With AM05, we obtain for α-PbO2-type SnO2 a volume of 12.0 Å³ per atom. As measured, SnO2 (P42/mnm) has a volume of 11.92 Å³/atom (diffraction).

Calculations on anti-K2NiF4-type Sr4Sb2O with GGA-PBEsol yield a volume of 29.8 Å³ per atom.

Calculations on cubic YTi3N (Pm-3m, cubic) with SevenNet-l3i5 (machine-learned potential) yield a volume of 16.4 Å³ per atom.

With r²SCAN, we obtain for orthorhombic In8CuAg3 (C222, orthorhombic) a volume of 21.7 Å³ per atom.

Calculations on Fe3CoB4 (Imm2) (+0.5% uniaxial strain along [100]) with SCAN yield a volume of 7.8 Å³ per atom.

With GGA-PBE, we obtain for tetragonal Ti2YKO6 (P4/mmm, tetragonal) a volume of 11.8 Å³ per atom.

Calculations on tetragonal ScLaCaO4 (I4mm, tetragonal) with r²SCAN yield a volume of 14.8 Å³ per atom.

Calculations on tetragonal SnCdZn2O4 (P4mm, tetragonal) with GGA-PBE yield a volume of 16.0 Å³ per atom.